First-principles data

compound & space group & system & theory & remark & atomic volume [Å³ per atom] & expt. \\
\hline
Li$_{2}$BaGa$_{2}$ & No. 139 & - & RPBE & - & 25.6 & - \\
Cd3TeS2 & Cmc21 & +3.6% uniaxial strain along [100] & DFT (PBEsol) & - & 27.8 & - \\
Ta2O5 & Pmmn & -1.5% uniaxial strain along [001] & PET-OMat-S (machine-learned potential) & - & 14.0 & unstrained Ta2O5 (Pmmm): volume = 12.73 Å³/atom (diffraction) \\
In$_{2}$Al$_{5}$As$_{5}$Sb$_{2}$ & No. 160 & - & DFT (PBEsol) & - & 25.9 & - \\
HgBr & No. 139 & - & DFT (LDA) & - & 27.7 & volume = 30.00 Å³/atom (diffraction) \\
GaAlAs$_{2}$ & No. 8 & -1% biaxial strain in the (001) plane & DFT (PBEsol) & - & 22.7 & - \\
AlBN$_{2}$ & No. 164 & at 1 GPa & PBE+D3(BJ) & - & 11.8 & - \\
AlN & - & +1% biaxial strain in the (0001) plane & PET-MAD-S 1.6 (machine-learned potential) & - & 10.6 & unstrained AlN (P63mc): volume = 10.43 Å³/atom (diffraction) \\
Mo$_{2}$SSe$_{3}$ & No. 44 & +1% biaxial strain in the (010) plane & GFN1-xTB (tight binding) & doubtful: it relaxed to a cell whose proportions differ from the given one's by over 8% & 20.0 & - \\
Bi$_{6}$Te$_{5}$Se & No. 156 & +2% uniaxial strain along [1-100] & PBE+D3(BJ) & - & 33.1 & - \\
Zr$_{2}$TaNbSi$_{4}$ & No. 10 & - & PET-OMAD-S (machine-learned potential) & - & 17.7 & - \\
RuNbO4 & P21/c & - & MACE-MPA-0 (machine-learned potential) & - & 11.5 & - \\
PtPdNi2Si4 & Pm & -1% biaxial strain in the (010) plane & PW91 & - & 13.8 & - \\
Cu2H2OS & Pm & -1.6% uniaxial strain along [010] & DFT (PBE) & - & 11.9 & - \\
Hf2TiN2O & I4/mmm & - & DFT (PBEsol) & - & 10.9 & - \\
WMoS$_{4}$ & No. 160 & - & PBE+D3(BJ) & - & 17.3 & - \\